First-principles data

Li2O (space group Fm-3m) by r2SCAN+rVV10 → ΔH_f -2.0 eV atom⁻¹ [measured: formation enthalpy = -598 kJ/mol (298 K, Kubaschewski thermochemical tables)]
Sr2CaReO6 (space group P21/c), (100) surface by r2SCAN meta-GGA → surface formation energy 1.2 J m-2
TlSrCl3 (space group Cmcm) by r2SCAN+rVV10 → ΔH_f -2.2 eV atom⁻¹
monoclinic Nd4Rh2Hg5 (space group P2/m, No. 10), (30-1) surface by r2SCAN meta-GGA → surface formation energy 0.8 J m-2
cubic SmCu4Ag (space group F-43m, No. 216) by r2SCAN meta-GGA → calculated density 9.36 g cm⁻³, energy relative to competing phases -25 meV/atom, D(E_F) 0.48 per eV per atom
orthorhombic Ba3CeTe7 (space group Imm2, No. 44) by r2SCAN+rVV10 → calculated density 5.77 g cm⁻³, energy relative to competing phases 61 meV/atom, cohesive energy of the solid 4.12 eV atom⁻¹
orthorhombic Fe4Zn (space group Fmmm, No. 69) by r2SCAN meta-GGA → calculated density 7.94 g cm⁻³, energy relative to competing phases 9 meV/atom, cohesive energy of the solid 4.03 eV atom⁻¹, D(E_F) 0.52 per eV per atom
tetragonal Al2CS (space group I-42d, No. 122) by HSE06 hybrid DFT → calculated min. direct gap 2.51 eV
cubic YIn7 (space group Fm-3m, No. 225) by isotropic Eliashberg theory in PBEsol → isotropic Migdal–Eliashberg critical temperature 1.7 K
orthorhombic Pr2Pt4Al3 (space group Cmce, No. 64), (101) surface by r2SCAN meta-GGA → surface formation energy 1.3 J m-2
α-B2O3 (space group P3121, No. 152) by r2SCAN meta-GGA → calculated density 2.52 g cm⁻³, energy relative to competing phases -1553 meV/atom, cohesive energy of the solid 6.72 eV atom⁻¹ [measured: density = 2.56 g/cm³ (B2O3-I (hexagonal)), cohesive energy = 6.4718 eV per atom (hexagonal, 0 K)]
orthorhombic NaCu2O2 (space group Pnma, No. 62) by r2SCAN meta-GGA → calculated density 5.11 g cm⁻³, energy relative to competing phases -31 meV/atom, cohesive energy of the solid 3.91 eV atom⁻¹